When CrAl4 (Im-3m) is calculated with SevenNet-0 (machine-learned potential), the mean atomic volume is 18 Å^3/atom.
When Zn2GaPN4 (I-4) is calculated with HSEsol, the mean atomic volume is 10 Å^3/atom.
We ran r2SCAN on Mo2Cr3Fe (R-3m, rhombohedral) (-1.5% [11-20] uniaxial strain) and found that its mean atomic volume is 13 Å^3/atom.
Measurements on AgAl (R-3m) find a volume of 17.18 Å³/atom (diffraction). When AgAl (Pmma, orthorhombic) is calculated with PET-OMAD-S (machine-learned potential), the mean atomic volume is 16 Å^3/atom.
When MgCd2S3 (Cmc21) is calculated with r2SCAN+D3(BJ), the mean atomic volume is 24 Å^3/atom.
We ran PBEsol on Sn3MgSSe3 (R3m, rhombohedral) and found that its mean atomic volume is 24 Å^3/atom.
When Fe7Co (R-3m, rhombohedral) is calculated with HISS, the mean atomic volume is 13 Å^3/atom.
When Hg2Ge2P3Sb (C2, monoclinic) is calculated with r2SCAN (remark: doubtful), the mean atomic volume is 24 Å^3/atom.
When PbNbNO2 (I4cm) is calculated with SevenNet-0 (machine-learned potential), the mean atomic volume is 14 Å^3/atom.
We ran PBEsol on RbAlSiO4 (I-4, tetragonal) and found that its mean atomic volume is 16 Å^3/atom.
Experiment gives unstrained BaS2 (C2/c) a volume of 29.04 Å³/atom (diffraction). We ran GAM on BaS2 (Immm, orthorhombic) (under biaxial strain of +2.4% in the (010) plane) and found that its mean atomic volume is 33 Å^3/atom.
When BaTa2O6 (C2/m, monoclinic) is calculated with r2SCAN, the mean atomic volume is 16 Å^3/atom.
When C5Sn3 (R3m, rhombohedral) is calculated with AM05, the mean atomic volume is 14 Å^3/atom.
We ran PBEsol on Rb2KInBr4 (P2/m) (+1% uniaxial strain along [001]) and found that its mean atomic volume is 37 Å^3/atom.
When VP4 (C2/m, monoclinic) is calculated with vdW-DF3-opt1, the mean atomic volume is 15 Å^3/atom.
When ZnGeO3 (R-3c, rhombohedral) is calculated with LDA, the mean atomic volume is 10 Å^3/atom.
When SnGe (F-43m) (+4.5% biaxial strain in the (001) plane) is calculated with PBEsol, the mean atomic volume is 30 Å^3/atom.
We ran PET-OMAD-S (machine-learned potential) on GaAlB2N4 (R3m, rhombohedral) (pressure: 9 GPa) and found that its mean atomic volume is 8 Å^3/atom.
When V3Co6Zn2Ga (Immm, orthorhombic) is calculated with PBEsol, the mean atomic volume is 11 Å^3/atom.
When ZrHgSe2 (R-3m, rhombohedral) is calculated with PET-OMAD-S (machine-learned potential), the mean atomic volume is 25 Å^3/atom.
We ran LDA on ordered Cd0.5Hg0.5Te (I-42d, tetragonal) and found that its mean atomic volume is 33 Å^3/atom.
We ran HSE06 on CdZn3Se3Te (Pmm2, orthorhombic) and found that its mean atomic volume is 26 Å^3/atom.
We ran r2SCAN on ordered In0.8Ga0.2N (Immm, orthorhombic) and found that its mean atomic volume is 12 Å^3/atom.
We ran PET-OMAD-S (machine-learned potential) on Na2LiWO3F3 (R3, rhombohedral) and found that its mean atomic volume is 13 Å^3/atom.
We ran HSE06 on TaTiNb4Si4 (P4/m, tetragonal) (under biaxial strain of -0.5% in the (001) plane) and found that its mean atomic volume is 15 Å^3/atom.
We ran LDA on GaAl3N2P2 (P3m1, trigonal) and found that its mean atomic volume is 15 Å^3/atom.
We ran PET-OMAD-S (machine-learned potential) on CaSn3Se4 (Pm-3m, cubic) and found that its mean atomic volume is 26 Å^3/atom.
Measurements on ScAlCO (R-3m) find a volume of 11.55 Å³/atom (293 K, diffraction). We ran MACE-MPA-0 (machine-learned potential) on ScAlCO (P63mc, hexagonal) and found that its mean atomic volume is 12 Å^3/atom.
We ran HSE06 on Zr2TiCu (P4/mmm, tetragonal) and found that its mean atomic volume is 19 Å^3/atom.
When Mg6ZnO7 (I4/mmm, tetragonal) (under biaxial strain of +1.6% in the (110) plane) is calculated with PBEsol, the mean atomic volume is 10 Å^3/atom.
We ran r2SCAN on CsRbO (F-43m, cubic) and found that its mean atomic volume is 28 Å^3/atom.
When ScAgGa (Amm2, orthorhombic) is calculated with r2SCAN+rVV10, the mean atomic volume is 18 Å^3/atom.